ZnMgSe2 (space group No. 8), -1.6% biaxial strain in the (100) plane by PBEsol → theoretical lowest direct bandgap 1.900 eV
CdZnCa8O10 (space group No. 166) by PBE → calculated density 4.002 g/cm³, average nearest-neighbor distance ⟨dNN⟩ 2.380 angstrom, a 3.399 angstrom, lattice constant c 81.91 angstrom, mean bond length between the Ca site and its 6 nearest neighbours 2.403 angstrom
Bi2AuNiMn2 (space group No. 160) by PBE → formation energy from the elements 0.1 eV/atom
ZnHgSe2 (space group No. 186) by PBE+D3(BJ) → volume 26 Å³/atom
Li3NaH4 (space group No. 47) by GW (G0W0 from PBE) → theoretical band gap Eg 5.3 eV
In3PAsSb (space group No. 8) by HSEsol (remark: doubtful: the step to a band edge, which was taken from another method's bands, may not hold here) → theoretical band gap Eg 0.0 eV
K2TaNbO6 (space group R-3m) by SevenNet-0 (machine-learned potential) → formation energy from the elements -2.6 eV/atom
21R-silicon carbide, +1.6% biaxial strain in the (0001) plane by Tersoff (force field) → E_strain 9.497 meV atom⁻¹, average in-plane stress (tensile positive) 8.909 GPa
SnSSe, 2D form, +1.2% uniaxial strain along a shortest lattice vector by PBEsol (remark: doubtful) → electron affinity 5.5 eV
TiHfSr2O6 (space group No. 38) by SevenNet-0 (machine-learned potential) → formation energy from the elements -3.3 eV/atom
bismuth arsenide (BiAs) (space group No. 186) by PBE → formation energy from the elements 0.1 eV/atom
Pd4Fe2GeSi (space group No. 123) by LDA (remark: not the ground state) → mean density of states in a window of roughly ±0.2 eV centred on EF 1.048 states/eV per atom, spin polarisation of the electronic states near the Fermi level -67.26 %, maximum site-projected spin moment 2.516 μB
Ba2HfPbO6 (space group P4/mmm) by MACE-MPA-0 (machine-learned potential) → elastic modulus C44 64.52 GPa, ν_VRH 0.264, polycrystalline longitudinal sound velocity 5.248 km s⁻¹, polycrystalline transverse sound velocity 2.972 km s⁻¹, θD^el 393.9 K
hexagonal tantalum disilicide by PET-OMAD-S (machine-learned potential) → Hill shear modulus 127.2 GPa, E_VRH 308.6 GPa, energy relative to the MoSi2-type phase -92.01 meV atom⁻¹, ν_VRH 0.213, polycrystalline longitudinal sound velocity 6.167 km s⁻¹, polycrystalline transverse sound velocity 3.724 km s⁻¹; vs expt.: shear modulus = 151 GPa (295 K, resonant ultrasound spectroscopy), Young's modulus = 337 GPa (293 K), Poisson's ratio = 0.19 (295 K, resonant ultrasound spectroscopy)
Sn5SiC6 (space group No. 157) by HSE06 → theoretical band gap Eg 2.4 eV
SnGeSi4N8 (space group No. 6) by PET-OMat-S (machine-learned potential) → lowest zone-centre optic mode frequency (negative when imaginary) 98.90 cm-1
InBPSb (space group Pmm2) by PET-OMAD-S (machine-learned potential) → lowest zone-centre optic mode frequency (negative when imaginary) 46.64 cm-1
Nb2S3Se (space group No. 156) by rev-vdW-DF2 → formation energy from the elements -1.1 eV/atom
Co4YLaP4 (space group No. 12), -2% biaxial strain in the (001) plane by PBE (remark: doubtful) → E_strain 11.09 meV atom⁻¹
AlBN2 (space group No. 25), at 1.5 GPa by r2SCAN+D3(BJ) → a 2.743 angstrom, b-axis lattice constant 6.550 angstrom, lattice constant c 9.919 angstrom, calculated density 2.453 g/cm³, average nearest-neighbor distance ⟨dNN⟩ 1.540 angstrom, shortest B–neighbor distance in the first coordination shell 1.414 angstrom
OsCrO6 (space group No. 127), +1% biaxial strain in the (001) plane by LAK → mean density of states in a window of roughly ±0.4 eV centred on EF 0.433 states/eV per atom
Si3Ge2Sn (space group No. 156), -0.5% biaxial strain in the (0001) plane by PBEsol → volume 23 Å³/atom
trigonal Te (space group P3121), at 6 GPa by PBE+D3(BJ) → volume 28 Å³/atom; vs expt.: Te (P3221) at ambient pressure: volume = 33.77 Å³/atom (diffraction)
GeBiSbS4, sheet, +1.6% biaxial strain in its plane by LAK (remark: doubtful) → electron affinity 5.9 eV
VNb (space group No. 221) by rSCAN (remark: doubtful) → magnetic moment per atom 0.6 μB/atom
WGeSn (space group No. 12) by MACE-MPA-0 (machine-learned potential) → bulk modulus K 165 GPa
CdB4Ga (space group No. 47) by PBEsol → volume 10 Å³/atom
Y3Sc2Ga3N8 (space group Cm) by r2SCAN (remark: doubtful) → reciprocal of the direction-averaged inverse hole effective mass 2.447 mₑ
MgCdSSe (space group No. 156), +0.75% biaxial strain in the (0001) plane by PBE (remark: without LO-TO splitting) → highest Γ-point phonon frequency 318 cm-1
nickeline (NiAs) (space group P63/mmc) by vdW-DF2 → volume 16 Å³/atom; vs expt.: volume = 14.07 Å³/atom (diffraction)
Ag2Au (space group No. 164) by rSCAN → DOS(EF) 0.257 states/eV per atom, ⟨vF⟩ 13.75 10⁵ m/s
Mn2BaO3 (space group No. 65) by PBE → volume 16 Å³/atom; vs expt.: Mn2BaO3 (Immm): volume = 14.23 Å³/atom (diffraction)